Calculated properties

formula  symmetry  system  theory  result  observed
AlInMgTe$_4$  I$\bar{4}$, no. 82  -  HSE06  theoretical band gap E$_g$ 2.26 eV  -
beta-SnSe  Cmcm  +2% uniaxial strain along [001]  r²SCAN+rVV10  theoretical smallest direct gap 0.640 eV  unstrained SnSe (orthorhombic (GeS-type, Pnma)): smallest direct gap 1.07 eV (single crystal, 20 K, photoreflectance)